| Compound | Symmetry | System | Functional | Remark | Result | observed |
|---|---|---|---|---|---|---|
| cubic strontium stannate | No. 221 | - | WC | - | atomic volume 13.7 A^3/atom | SrSnO3 (Pnma): volume 13.07 Å³/atom (diffraction) |
| zinc oxide | - | under uniaxial strain of +0.8% in the [1-100] direction | PBE | - | mean lateral strain ε_lat -0.280 % | - |
| ordered PtPdGe0.5Si0.5 | No. 8 | uniaxially strained by +2.4% along [010], zero transverse strain | r2SCAN | - | average nearest-neighbour interatomic distance 2.464 Å; shortest Pd–X distance (X in the first shell) 2.428 Å; largest Pd–ligand distance in the first coordination shell 3.089 Å | - |
| Sc3Y2Al3N8 | Cm | - | SCAN | doubtful: it includes the strain energy of another functional's geometry | formation enthalpy -1.70 eV per atom | - |